DFT results

1. Ge3Si3N8 [P-6], neutral Si-on-Ge antisite, 28-atom cell, from the pure elements: PBE+D3(BJ) (remark: doubtful: it includes the strain energy of another functional's geometry) formation enthalpy -2.76 eV
2. Bi2InSbTe6 [Pm], sheet, 2 layers: PBE+D3 cleavage energy 0.40 J m-2
3. 3R-moly disulfide, sheet, 3L: r2SCAN (remark: doubtful) electron effective mass 0.75 m0
4. BaPbSn2S4 [C2/m]: PBEsol (remark: doubtful) directionally averaged hole effective mass (harmonic mean) 0.274 m0
5. chalcopyrite zinc tin diarsenide, (110) surface, 8.3 Å thick layer: HSE06 calculated Eg (direct) 1.438 eV [lab value: bulk ZnSnAs2 (I-42d): band gap 0.7 eV (polycrystal, thermal gap from Arrhenius slope of high-temperature conductivity)]
6. tetragonal ordered Sn0.25Si0.25Ge0.5 [P-4m2]: GFN1-xTB (tight binding) volume per atom 25.2 Å^3/atom
7. alpha-Al2O3 [R-3c], W substituting for Al, 1 in 16: PBE net spin magnetization integrated over the cell 3.001 Bohr magnetons
8. tetragonal yttrium vanadate (YVO4) [I4_1/amd], (110) surface, 10.1 Å thick layer: WC electron affinity (EA) 4.63 eV
9. indium monoantimonide (InSb), (110) surface, 11.4 Å thick layer: LDA valence band maximum below the vacuum level 4.71 eV [lab value: ionisation energy 4.77 eV (single crystal, (110) face, 300 K, p-type, 5e14 cm-3, photoelectric emission)]
10. tetragonal zirconium silicon selenide (ZrSiSe) [P4/nmm], (100) surface, 9.0 Å thick layer: r2SCAN work function 4.57 eV
11. triclinic SbI3ClF7 [P1]: PBEsol+D3 electron effective mass 3.10 m0
12. tetragonal KFe2As2 [I4/mmm], (101) surface, 7.1 Å thick layer: PBE D(E) averaged from about 0.2 eV below to about 0.2 eV above EF 0.771 states/eV per atom, spin polarization near EF -52.03 %, maximum atom-resolved spin moment 2.296 Bohr magnetons
13. alpha-SnO [P4/nmm], sheet, 2 layers: LDA electron affinity (EA) 3.95 eV [lab value: SnO (P4/nmm): electron affinity 3.8 eV (printed film about 4 nm thick, UPS)]
14. open-framework elemental silicon (Si24) [Cmcm], neutral single vacancy (VSi) (site 1 of 3), supercell of 60 atoms: HSE03 (remark: doubtful) net spin magnetization integrated over the cell 2 Bohr magnetons
15. Ga8Te2SeS5 [P3m1]: PET-OMat-S+D3(BJ) (machine-learned potential) elastic tensor component C44 8.70 GPa, frequency of the highest optical mode at Γ in the computed cell 328.0 cm^-1
16. tetragonal PNbS4 [I-4], (100) surface, 14.1 Å thick layer: PBEsol (remark: doubtful: the cells may differ in a second way, such as a distortion that only some of them made, so their differences needn't come from the stated change) average distance from each atom to its closest neighbor 2.127 Å, distance between the top and bottom atomic planes of the slab 17.40 Å, shortest interatomic distance 1.921 Å
17. tetragonal Si2CGe [P-4m2], arsenic atom occupying a germanium lattice site (AsGe), site fraction 1/8: LDA (remark: doubtful: it includes the strain energy of another functional's geometry) substitution energy E_sub 0.11 eV
18. L11 NiCu, (11-20) surface, 4.9 Å thick layer: PET-OMat-S (machine-learned potential) specific surface energy 2.16 J m-2
19. SnAsSe3, sheet: PBEsol calculated width of the largest electronic gap close to EF 0.684 eV, calculated occupied-unoccupied gap 0.684 eV
20. hexagonal YV6Sn6 [P6/mmm]: PET-OMAD-S (machine-learned potential) formation energy per atom -0.29 eV per atom
21. AgCuSn [I4/mmm], (001) surface, 19.2 Å film: PET-MAD-S 1.6 (machine-learned potential) specific surface energy 0.56 J m-2
22. Nb3WSi8 [Immm], (010) surface, 12.2 Å film: PBE D(E) averaged from about 0.2 eV below to about 0.2 eV above EF 0.412 states/eV per atom
23. monoclinic HfSSe [P2_1/m], sheet, 2L: r2SCAN+rVV10 valence band maximum below the vacuum level 6.10 eV
24. α-lithium metagallate, (11-20) surface, 4.3 Å thick layer: LDA average distance from each atom to its closest neighbor 1.871 Å, distance between the top and bottom atomic planes of the slab 2.844 Å, shortest interatomic distance 1.791 Å
25. rhombohedral InGa2AlO6 [R3], neutral gallium-on-indium antisite (GaIn), 40-atom supercell, referenced to the pure elements: WC (remark: doubtful: it includes the strain energy of another functional's geometry) formation enthalpy -0.87 eV
26. monoclinic NaLaZn2Cd2P4 [Pm]: PBEsol directionally averaged hole effective mass (harmonic mean) 0.273 m0, enthalpy of mixing ΔH_mix from the P2/m end members NaLaCd4P4 and NaLaZn4P4 36.54 meV/atom
27. orthorhombic germanium(IV) selenide (GeSe2) [Fdd2]: MACE-MPA-0 (machine-learned potential) volume per atom 31.4 Å^3/atom
28. monoclinic Zr3Ta4C7 [C2/m], phosphorus atom occupying a carbon lattice site (PC) (next to 6 Ta), with 4.76% phosphorus: PBEsol D(E) averaged from about 0.4 eV below to about 0.4 eV above EF 0.292 states/eV per atom
29. rhombohedral Sn4S6TeSe [R3m]: LDA volume per atom 24.0 Å^3/atom
30. hexagonal CaCuP [P6_3/mmc], magnesium atom occupying a copper lattice site (MgCu), site fraction 1/8: PBEsol D(E) averaged from about 0.4 eV below to about 0.4 eV above EF 0.333 states/eV per atom
31. rhombohedral lutetium oxide fluoride (LuOF) [R-3m], (0001) surface, 18.6 Å thick layer: r2SCAN valence band maximum below the vacuum level 6.76 eV
32. monoclinic InGaAl2O6 [Cm]: PBEsol directionally averaged hole effective mass (harmonic mean) 3.229 m0